{"compound": "YPt2P2", "space_group": "P4/nmm", "method": "DFT (PBEsol)", "atomic volume [Å^3/atom]": 16.7}
{"compound": "Ru2Co3Pd2", "space_group": "C2/m", "method": "DFT (PBEsol)", "atomic volume [Å^3/atom]": 12.5}
{"compound": "MgCdRh8Zn4Si2", "space_group": "I4/mmm", "method": "hybrid DFT (HSE06)", "atomic volume [Å^3/atom]": 13.6}
{"compound": "C15 NbCr2", "space_group": "Fd-3m", "system": "+2% uniaxial strain along [110]", "method": "SevenNet-0 (machine-learned potential)", "atomic volume [Å^3/atom]": 14.1, "expt.": "unstrained NbCr2 (Fd-3m): volume 14.13 Å³/atom (diffraction)"}
{"compound": "Zr4Co3NiSi4", "space_group": "I-42m", "system": "+1% biaxial strain in the (001) plane", "method": "DFT (PBEsol)", "atomic volume [Å^3/atom]": 16.1}
{"compound": "GeS2", "space_group": "P42/nmc", "method": "HSE06+D3", "atomic volume [Å^3/atom]": 23.0, "expt.": "GeS2 (I-42d): volume 22.88 Å³/atom (diffraction)"}
{"compound": "Ca2CdO2I2", "space_group": "C2/m", "method": "LAK", "atomic volume [Å^3/atom]": 25.1}
{"compound": "HfN", "space_group": "P-62m", "method": "DFT (PBEsol)", "atomic volume [Å^3/atom]": 12.5, "expt.": "HfN (Fm-3m): volume 11.53 Å³/atom (diffraction)"}
{"compound": "Sc3RuIr2Al3", "space_group": "P-62m", "system": "-1.2% uniaxial strain along [0001]", "method": "MACE-MPA-0 (machine-learned potential)", "atomic volume [Å^3/atom]": 16.5}
{"compound": "C17H13F3O5S", "space_group": "P-1", "system": "at 2 GPa", "method": "rVV10", "atomic volume [Å^3/atom]": 9.1, "expt.": "C17H13F3O5S (P-1) at ambient pressure: volume 10.85 Å³/atom (273 K, diffraction)"}
{"compound": "MnFe5Ni", "space_group": "R3m", "method": "MACE-MPA-0 (machine-learned potential)", "atomic volume [Å^3/atom]": 11.4}
{"compound": "BaCa3Pt6Cu2", "space_group": "R3m", "method": "MACE-MPA-0 (machine-learned potential)", "atomic volume [Å^3/atom]": 19.3}
{"compound": "In2Ga3As5", "space_group": "Imm2", "method": "LAK", "atomic volume [Å^3/atom]": 26.3}
{"compound": "Ba2Lu2O5", "space_group": "P4/mmm", "system": "at 20 GPa", "method": "PET-MAD-S 1.6 (machine-learned potential)", "atomic volume [Å^3/atom]": 14.6}
{"compound": "CdHgOTe", "space_group": "P-4", "method": "DFT (r2SCAN)", "atomic volume [Å^3/atom]": 24.6}
{"compound": "MgVN2", "space_group": "R-3m", "system": "spins alternating (0001) planes", "method": "DFT (PBEsol)", "atomic volume [Å^3/atom]": 9.0}